Simulation summary

Crystal, Symmetry, System, Method, Remark, Result, expt.
CoZnInGa, P42nm, "(001) surface, no spin", DFT (r2SCAN), -, surface energy σ 1.3 J/m², -
BaGeO3, P63cm, temperature: 300, Boltzmann equation in r2SCAN, -, "r2SCAN anisotropy ratio (max/min) of the lattice thermal conductivity κL at room temperature 7.1; average frequency-normalised phonon broadening at room temperature at the r2SCAN level 2.5 %; relative coherence contribution to the lattice thermal conductivity at room temperature (BTE, r2SCAN) 7.71 %", -
BaBe3O4, P-62c, -, "r2SCAN with the gap of HSE06, with independent particles", -, largest principal static electronic refractive index n(0) 1.76; effective single-oscillator energy 12.4 eV, -
SbSe, P2_1/m, -, hybrid DFT (HSE06), -, theoretical band gap 0.5 eV, -
MgIn2P4, I-42d, -, hybrid DFT (HSE06), -, theoretical band gap 1.8 eV, -
ZnIn3AsSe4, P1, -, an optimally tuned hybrid with spin-orbit coupling, -, theoretical band gap 1.9 eV, -
LiMgAu2Sn2, P-4m2, "wavelength: 633, thickness: 10", "PBEsol, from the optical spectrum", -, Drude plasma energy ħω_p 6.51 eV, -
Sr2MgH4F2, C2/m, -, DFT (r2SCAN), -, calculated density 3.06 g/cm³; cohesion energy 3.47 eV atom⁻¹, -
perovskite LaScO3, -, -, hybrid DFT (HSE06), -, theoretical band gap 5.9 eV, band gap 6.0 eV (onset of optical conductivity)
ZnSnP2, Pmc2_1, "start: r²SCAN, carriers: holes", "G0W0 from r2SCAN, with spin-orbit coupling where it matters, at 300 K", -, valence-band density of states mass from G₀W₀ 0.62 m₀, -
Re3CoOs, Pmma, -, DFT (r2SCAN), -, atomic volume 14 Å³/atom, -
SeS, P3221, -, "at 0 K, r2SCAN+rVV10", relaxed again to an a axis 7% longer than its try's, maximum rij^S 10.40 pm/V; maximum clamped electro-optic figure of merit n³r 144.2 pm/V; largest clamped electro-optic figure of merit n³r/ε with ε along the field 23.72 pm/V, -
Na3CaFe2(PO4)3, C2/c, -, r2SCAN+U, without LO-TO splitting, highest-frequency Γ mode without LO–TO splitting 1144 cm^-1, -
RbCuS, P6_3/mmc, -, hybrid DFT (HSE06), -, formation energy per atom -0.8 eV atom⁻¹, -
Ba2Ta5Nb10O32, R3, -, DFT (r2SCAN), -, theoretical direct gap Eg^dir 0.24 eV, -
KCuTe2Se2, P21, -, DFT (r2SCAN), -, formation energy per atom -0.5 eV atom⁻¹, -